With PET-OMAD-S (machine-learned potential), we obtain for AuCu3-type lanthanum tristannide a volume of 27 Å³/atom. Measurements on it find a volume of 27.17 Å³/atom (diffraction). Calculations on boron nitride (BN) (P-6m2) with DFT (LDA) yield a volume of 9 Å³/atom. In experiments on BN (F-43m), the volume is 5.91 Å³/atom (diffraction). With PW91, we obtain for AlBNP (P3m1) (+1.6% biaxial strain in the (0001) plane) a volume of 12 Å³/atom. Calculations on Na2LiY3S6 (C2/m) with DFT (LDA) yield a volume of 21 Å³/atom. With DFT (LDA), we obtain for rock salt lithium chloride a volume of 15 Å³/atom. Experimentally, it has a volume of 17.00 Å³/atom (diffraction). With PET-OMAD-S (machine-learned potential), we obtain for cubic Laves phase CaPd2 a volume of 18 Å³/atom. With PET-MAD-S 1.6 (machine-learned potential), we obtain for vacancy-ordered double perovskite cesium platinum iodide a volume of 42 Å³/atom. Experiment gives it a volume of 38.59 Å³/atom (diffraction). Calculations on MgZn3S4 (I-42m) with DFT-PBEsol yield a volume of 20 Å³/atom. With SCAN, we obtain for B2 AgCd a volume of 18 Å³/atom. As measured, AgCd (Pm-3m) has a volume of 18.46 Å³/atom (diffraction). Calculations on WVC2 (P-4m2) with DFT-r2SCAN yield a volume of 12 Å³/atom. With PET-OMAD-S (machine-learned potential), we obtain for La4SbP3 (Pm-3m) a volume of 29 Å³/atom. Calculations on calcium cyanamide (CaCN2) (R-3m) (at 4 gigapascals) with DFT-PBEsol yield a volume of 14 Å³/atom. Experiment gives CaCN2 (R-3m) at ambient pressure a volume of 14.54 Å³/atom (diffraction). Calculations on SrAs2O6 (P-31m) with PET-OMAD-S (machine-learned potential) yield a volume of 13 Å³/atom. Calculations on rock-salt ZrN (Fm-3m) with PET-OMat-S (machine-learned potential) yield a volume of 12 Å³/atom. Measurements on it find a volume of 11.99 Å³/atom (diffraction). With PET-MAD-S 1.6 (machine-learned potential), we obtain for lanthanum yttrium oxide (LaYO3) (P3m1) (at 6 gigapascals) a volume of 14 Å³/atom. With DFT-PBE, we obtain for magnesium germanium nitride (MgGeN2) (R-3m) (uniaxial [0001] strain of +1.6%) a volume of 10 Å³/atom.